First-principles data

[DD-RSH-CAM] Te4O9 (R-3), Ag substituting for Te (6-fold site), 1 in 8 (remark: doubtful: a hybrid seldom loses a moment, so this one has probably kept a false state from its start): calculated widest gap near the Fermi level = 1.953 eV, calculated gap between filled and empty levels = 0.000 eV, net spin moment of the cell = 0.000 μB, largest spin moment on one atom = 0.000 μB
[r²SCAN+SOC] ZrSn3S4Se4 (C2/m), substitutional arsenic impurity at the sulfur site (As_S) (next to 3 Sn), 1 in 8 (remark: doubtful: it includes the strain energy of another functional's geometry): substitution energy = 1.63 eV
[r2SCAN] TiNb2Co8Al (Fmm2): energy of formation = -0.11 eV/atom
[PET-MAD-S 1.6 (machine-learned potential)] CaPdCuGa2 (I-4m2): volume = 18.2 Å³/atom
[LDA] (100) TaWO4 surface (Pmn21), 5.5 Å film: electron affinity = 4.24 eV
[rev-vdW-DF2] Sn4PtS9Se (Cm), substitutional lead impurity at the tin site (Pb_Sn) (site 4 of 4), 25% Pb: calculated gap between filled and empty levels = 0.000 eV
[PBEsol] Hf2Zr3Rh3 (Immm), (100) surface, 8.5 Å film: density of states within about 0.2 eV of the Fermi level = 0.891 states/eV per atom
[PET-OMAD-S (machine-learned potential)] Nb5SnGe2 (Fmmm), neutral Nb-on-Sn antisite, 32-atom cell, from the pure elements: defect formation energy = 1.80 eV
[PBEsol] RhPt2Ge4 (C2/m), (010) surface, 8.4 Å film: density of states within about 0.2 eV of the Fermi level = 0.414 states/eV per atom
[GW (G₀W₀@HSE06)] α-PbO (P4/nmm), Cr substituting for Pb, 1 in 16: calculated widest gap near the Fermi level = 1.362 eV, calculated gap between filled and empty levels = 1.362 eV; vs experiment: undoped PbO (P4/nmm): band gap = 1.94 eV (300 K, optical absorption)
[r2SCAN] Hf3PAs (Cmcm): density of states within about 0.4 eV of the Fermi level = 0.467 states/eV per atom
[r²SCAN+rVV10] (100) BaMnAs2O8 surface (C2/m), 8.1 Å film (remark: not the ground state): largest spin moment on one atom = 2.218 μB
[PBEsol] Cd2HgZn3S6 (P3m1), neutral Li interstitial, 36-atom cell, from the pure elements (remark: doubtful): defect formation energy = -0.12 eV
[optPBE-vdW] Ca3Ag7Zn2 (C2/m), neutral vacancy on the zinc sublattice (V_Zn), 36-atom cell: density of states within about 0.4 eV of the Fermi level = 0.484 states/eV per atom
[r2SCAN] Ta4Al3 (P6/mmm), neutral tantalum antisite on the aluminum site (Ta_Al), 28-atom cell: density of states within about 0.4 eV of the Fermi level = 0.644 states/eV per atom
[r2SCAN] (010) BaVSn2F8 surface (P-1), 11.0 Å film: surface energy = 0.14 J/m2
[r²SCAN-L] SrLaCuTe3 (P21/m): mean electron mass = 0.50 m_e
[PBEsol] Ca2LaIr (Pnma): density of states within about 0.4 eV of the Fermi level = 0.814 states/eV per atom, shear modulus (Hill average) = 20.85 GPa, Young's modulus (Hill average) = 52.42 GPa, Poisson's ratio (Hill average) = 0.257, longitudinal speed of sound in a polycrystal = 3.309 km/s, transverse speed of sound in a polycrystal = 1.891 km/s
[HSE12s+SOC] (10-10) ReO3 surface (P6/mmm), 12.3 Å film: calculated band gap = 0.00 eV; vs experiment: bulk ReO3 (Pm-3m): band gap = 0 eV (metallic, no gap)
[BLYP] Ca9Bi3N2 (P-3m1), neutral vacancy on the calcium sublattice (V_Ca) (13-fold site), 28-atom cell: density of states within about 0.4 eV of the Fermi level = 0.167 states/eV per atom
[LDA] (001) CdTe surface (Pnma), 15.3 Å film: ionization energy = 5.42 eV; vs experiment: CdTe (F-43m): ionisation energy = 5.8 eV
[HSE06] Ti2Ru3RhAl2 (Pmm2), neutral titanium antisite on the ruthenium site (Ti_Ru) (next to 2 Al and 6 Ti), 32-atom cell: density of states within about 0.4 eV of the Fermi level = 0.257 states/eV per atom
[HSE06] RhPtPd4, slab cut parallel to the (001) plane, about 13 Å thick (on the ordered crystal's own axes), with Ag for the outermost Pd: net moment = 0.58 μB/atom
[r2SCAN] RuCo2Al (Fm-3m): net moment = 1.19 μB/atom